DFT results

[DFT-PBEsol] Sr2TiN2Br2 [I4/mmm], at 10 GPa: volume = 17 Å³ per atom
[PBE+D3(BJ)] HfSnS2Se2 [P2/m], +1.5% biaxial strain in the (100) plane: volume = 24 Å³ per atom
[PET-OMAD-S (machine-learned potential)] HgMgS2 [P63mc]: volume = 24 Å³ per atom
[DFT-PBEsol] wurtzite CdSe [P63mc], -1.5% uniaxial strain along [0001]: volume = 28 Å³ per atom [measured: unstrained CdSe (P63mc): volume 28.05 Å³/atom (diffraction)]
[PET-MAD-S 1.6 (machine-learned potential)] rhombohedral Sb [R-3m], +0.5% biaxial strain in the (0001) plane: volume = 32 Å³ per atom [measured: unstrained Sb (R-3m): volume 29.99 Å³/atom (78 K, diffraction)]
[rev-vdW-DF2] GaN5O14 [I-4], at 4.5 GPa: volume = 10 Å³ per atom [measured: GaN5O14 (C2) at ambient pressure: volume 12.78 Å³/atom (173 K, diffraction)]
[GFN1-xTB (tight binding)] NiCo3Si8 [Cmmm]: volume = 14 Å³ per atom
[DFT-r2SCAN] Hf2Ag [I4/mmm], +3% biaxial strain in the (001) plane: volume = 21 Å³ per atom